First-principles data

formula & space group & system & functional & remark & result & experiment \\
\hline
Cs2PdF6 & Fm-3m, cubic & +1% uniaxial strain along [111] & PET-OMAD-S (machine-learned potential) & - & energy relative to the unstrained cell 0.124 meV/atom; uniaxial stress, positive in tension 0.192 GPa & - \\
TiNb7N8 & P2/m, monoclinic & - & WC & - & volume 10.5 Å³/atom & - \\
delafossite CuScO2 & R-3m & - & rigid-ion Morse (force field) & - & volume 12.7 Å³/atom & volume = 12.75 Å³/atom (diffraction) \\
GaTaSe4 & P2/m, monoclinic & - & DFT-PBEsol & doubtful: it includes the strain energy of another functional's geometry & energy of formation -0.55 eV/atom & - \\
Li2ZnAl & Fm-3m, cubic & - & DFT-PBE & - & density 2.914 g/cm³; mean distance to the nearest neighbour 2.699 Å; lattice constant a 6.233 Å; mean distance from the Zn site to its 8 nearest neighbours 2.699 Å & - \\
ScFe4AlN2 & P-6m2, hexagonal & - & DFT-PBEsol & not the ground state & density 6.111 g/cm³; mean distance to the nearest neighbour 2.103 Å; lattice constant a 2.862 Å; lattice constant c 12.39 Å; mean distance from the Fe site to its 3 nearest neighbours 1.901 Å & - \\
Sr2BiTaO6 & Amm2, orthorhombic & +1% biaxial strain in the (010) plane & LAK & - & calculated band gap 1.33 eV & - \\
NbMoCu3Al3 & Pm, monoclinic & +3% shear strain between [100] and [010] & SCAN & - & calculated band gap 0.00 eV & - \\
NbWMo6 & Pmmm, orthorhombic & - & DFT-PBE & - & volume 16.1 Å³/atom & - \\
RuCoAl2 & I4_1/amd, tetragonal & - & DFT-PBEsol & - & calculated band gap 0.00 eV & - \\
MnSe & R-3m, rhombohedral & - & DFT-PBEsol & - & volume 18.6 Å³/atom & MnSe (P63mc): volume = 24.70 Å³/atom (diffraction) \\
Yb & Fm-3m, cubic & - & DFT (LDA) & - & volume 33.9 Å³/atom & Yb (P63/mmc): volume = 41.63 Å³/atom (diffraction) \\
SnGeSb4Te8 & R-3m, rhombohedral & at 4.5 GPa & rev-vdW-DF2 & - & lattice constant a 4.211 Å; lattice constant c 79.61 Å; density 6.923 g/cm³; mean distance to the nearest neighbour 2.986 Å; shortest distance from Ge to its first shell of neighbours 2.927 Å; longest distance from Ge to its first shell of neighbours 2.927 Å & - \\
TaSiC2 & R3m, rhombohedral & - & DFT-r2SCAN & - & lattice constant a 3.203 Å; lattice constant c 16.60 Å; density 7.876 g/cm³; mean distance to the nearest neighbour 1.961 Å; shortest distance from Ta to its first shell of neighbours 2.047 Å; longest distance from Ta to its first shell of neighbours 2.175 Å & - \\
FeNbAs2Cl2 & P-6m2, hexagonal & +2% biaxial strain in the (0001) plane, other dimensions held & DFT-PBE & - & calculated band gap 0.00 eV & - \\
olivine FePO4 & Pnma, orthorhombic & - & PET-OMat-S (machine-learned potential) & not the ground state & volume 11.4 Å³/atom & volume = 11.32 Å³/atom (diffraction) \\